Simulation summary

Task: estimate the GGA-PBE result for monoclinic WNiO4 [P2/c, #13] (-1.5% biaxial strain in the (001) plane).
Answer: cell volume per atom 10.7 A^3/atom
In experiments on unstrained WNiO4 (P2/c), the volume is 10.65 Å³/atom (diffraction).

Task: estimate the SevenNet-l3i5 (machine-learned potential) result for trigonal CrLiPBr [P3m1, #156] (+4.5% biaxial strain in the (0001) plane).
Answer: cell volume per atom 20.1 A^3/atom

Q: What does SevenNet-0 (machine-learned potential) give for K2NiF4-type CrSr2O4 (at 6 GPa)?
A: The cell volume per atom is 12.8 A^3/atom.
In experiments on CrSr2O4 (Pna21) at ambient pressure, the volume is 14.80 Å³/atom (diffraction).

Q: What does GGA-PBEsol give for SnGeSi2O8 [Cmm2] (+1.6% biaxial strain in the (100) plane)?
A: The cell volume per atom is 9.5 A^3/atom.

Q: What does GGA-PBEsol give for beta-Si3N4?
A: The cell volume per atom is 10.4 A^3/atom.
In the lab, it shows a volume of 10.42 Å³/atom (diffraction).

Task: estimate the GGA-PBEsol result for cubic AlPtMo6 [Pm-3, #200].
Answer: cell volume per atom 15.1 A^3/atom

Task: estimate the PET-OMat-S (machine-learned potential) result for ε-FeSi-type NiSi (+2% uniaxial strain along [001]).
Answer: cell volume per atom 11.5 A^3/atom
As measured, unstrained NiSi (Pnma) has a volume of 12.09 Å³/atom (diffraction).

Q: What does GGA-PBEsol give for monoclinic MoHfTi2C4 [C2/m, #12] (+1.2% uniaxial strain along [010])?
A: The cell volume per atom is 10.6 A^3/atom.